First-principles data

lithium hafnium bromide (Li2HfBr6) in P-31m, 2D sheet, 1 layer
functional: TM
ionisation energy: 7.36 eV

Cu2ZnGeS3Te in Cm, neutral Zn-on-Te antisite, 32-atom cell, from the pure elements
functional: PET-OMat-S (machine-learned potential)
ΔEf: 1.37 eV

As4B2In3P(100) slab in Imm2, 3.8 Å film
functional: PBEsol
remark: doubtful: the gap is so narrow that the bands may be crossed or inverted
theoretical Eg (direct): 0.071 eV

Mg3Ga intermetallic in Pm-3m, (111)-oriented surface, 10.0 Å film
functional: HSE06
remark: doubtful: it includes the strain energy of another functional's geometry
γ_surf: 0.57 J m⁻²

strontium calcium indium nitride (SrCaInN) in Cmcm, Pb on the Ca site, 1 in 8
functional: r2SCAN
lattice parameter a: 3.639 angstrom
cell length b: 21.11 angstrom
unit-cell edge length c: 5.010 angstrom
average nearest-neighbor distance at the 4-coordinate dopant site: 2.478 angstrom
atomic volume change ΔΩ/Ω0: -1.376 %

SrN6 in Fddd, neutral N vacancy (2-fold site), 56-atom cell, N-rich
functional: HSE06
ΔEf: 0.48 eV

TaRu6Al5 intermetallic in C2/m, Au on the Ru site (next to 7 Al, 6 Ru and 1 Ta), 1 in 18
functional: LDA
mean density of states in a window of roughly ±0.4 eV centred on EF: 0.561 states/eV per atom

tantalum nitride (TaN) in P63/mmc
functional: PBEsol
atomic volume: 10.4 Å^3/atom
measured: volume 9.89 Å³/atom (diffraction)